According to PBEsol+U+V (U and V by linear response), orthorhombic NiMn2(BO3)2 [P21212, no. 18] (element: Mn) has a largest atomic magnetic moment from PBEsol+U+V of 4.24 μB.
According to r2SCAN+U, GaVMo2O6 [R-3] has a crystallographic density D_x of 6.21 g/cm3 and a ΔE vs. competing phases of 7 meV atom⁻¹.
At the DD-r2SCANH with spin-orbit coupling level, triclinic Tl4TeO5 [P-1, no. 2] shows a minimum direct energy gap less the fundamental gap with the dielectric-dependent hybrid DD-r²SCANH of 0.00 eV.
At the DFT-HSE06 level, rhombohedral ScAlCO [R-3m, no. 166] shows a calculated min. direct gap of 2.42 eV.
According to DFT-r2SCAN, HP-bismuth oxide has a calculated bandgap energy of 2.11 eV. In experiments on Bi2O3 (phase not stated), the band gap is 2.8 eV (n-type electrode).
According to DFT-HSE06, BiB2O3F3 [P1] has an E_f of -2.42 eV per atom.
At the DFT-r2SCAN level, hexagonal MnNiSb [P63mc, no. 186] shows an atomic volume of 16.9 A^3/atom. Experiment gives MnNiSb (F-43m) a volume of 17.35 Å³/atom (diffraction).
At the r2SCAN+U level, monoclinic GaV2O5 [Cc, no. 9] shows a calculated bandgap energy of 0.64 eV.
According to DFT-r2SCAN, rhombohedral CaCd(CO3)2 [R32, no. 155] has an atomic volume of 12.1 A^3/atom.
At the DFT-r2SCAN level, cubic MnPtGa [F-43m, no. 216] shows a crystallographic density D_x of 10.01 g/cm3, a cohesion energy of 4.47 eV per atom and a Fermi-level density of states of 0.427 per eV per atom.
According to DFT-r2SCAN, rhombohedral Mn2NbVO6 [R3, no. 146] has an atomic volume of 11.2 A^3/atom.
At the r2SCAN+rVV10 level, Mg2CdSb2 [P3m1] shows an E_f of -0.34 eV per atom.
According to DFT-r2SCAN, rock-salt scandium phosphide [Fm-3m, no. 225] has a modulus of rigidity of 70 GPa and a Young modulus of 171 GPa.
According to DFT-r2SCAN, Th2Mn3Fe [C2] has a magnetic moment of 0.00 μB per atom.
At the DFT-r2SCAN level, cubic AgTe3 [Im-3m, no. 229] shows a crystallographic density D_x of 7.13 g/cm3, a ΔE vs. competing phases of 28 meV atom⁻¹, a cohesion energy of 2.43 eV per atom and a Fermi-level density of states of 0.63 per eV per atom.
According to DFT-r2SCAN, tetragonal Ti3RhCu [I4mm, no. 107] has an atomic volume of 15.0 A^3/atom.
According to DFT-r2SCAN, LiCrSe2 [Pnma] has a crystallographic density D_x of 4.98 g/cm3 and a cohesion energy of 3.61 eV per atom.
At the DFT-HSE06 level, Cs2NaAgCl6 [Fm-3m] shows an E_f of -1.32 eV per atom.
At the DFT-r2SCAN level, orthorhombic CsTaB2O6 [Pmn21, no. 31] shows an E_f of -2.79 eV per atom.
According to DFT-r2SCAN, orthorhombic copper iron sulfide [Fmm2, no. 42] has an atomic volume of 18.6 A^3/atom. Experimentally, CuFeS2 (I-42d) has a volume of 18.22 Å³/atom (diffraction).
According to DFT-HSE06, monoclinic SrTcN3 [C2/c, no. 15] has a calculated min. direct gap of 2.61 eV.
According to DFT-PBE, orthorhombic Li3CuO2(O2) [Cmcm, no. 63] has a crystallographic density D_x of 3.30 g/cm3, a ΔE vs. competing phases of 67 meV atom⁻¹, a cohesion energy of 3.84 eV per atom and a Fermi-level density of states of 0.30 per eV per atom.
At the DFT-r2SCAN level, hexagonal Lu6MnTe2 [P-62m, no. 189] shows a magnetic moment of 0.15 μB per atom.
At the DFT-r2SCAN level, orthorhombic Rb2IrTe2 [Immm, no. 71] (remark: the magnetic order is undecided) shows a maximum magnetic moment on an individual atom of 0.54 μB, a magnetization of 0.06 T, a modulus of the electron spin polarization P(E_F) of 8 % and a min(E_non-FM) − E_FM of 0.0 meV per magnetic atom.
At the DFT-PBE level, LaCuZn [Pnma] shows a magnetic moment of 0.00 μB per atom.
At the r2SCAN+rVV10 level, tetragonal Cs2InNbSe4 [I-42m, no. 121] shows an E_f of -1.10 eV per atom.
According to DFT-PBE, KLi3PbO4 [P-1] has a crystallographic density D_x of 4.76 g/cm3, a ΔE vs. competing phases of -6 meV atom⁻¹ and a cohesion energy of 3.88 eV per atom.
According to HSEsol, tetragonal Cs2Si2Se5 [I-42m, no. 121] has an atomic volume of 34.8 A^3/atom.
At the DFT-r2SCAN level, CsTl4F5 [C2/m] shows a crystallographic density D_x of 7.62 g/cm3, a ΔE vs. competing phases of 49 meV atom⁻¹ and a cohesion energy of 3.37 eV per atom.
According to DFT-r2SCAN, La5ScSb3 [I4/mmm] has an E_f of -1.06 eV per atom.
At the DFT-r2SCAN level, antiperovskite Sr3SbN [Pm-3m] shows an ε_∞ (r2SCAN) of 8.21.
According to r2SCANh, monoclinic potassium pyrocarbonate [C2, no. 5] has a calculated min. direct gap of 6.62 eV and a crystallographic density D_x of 2.36 g/cm3.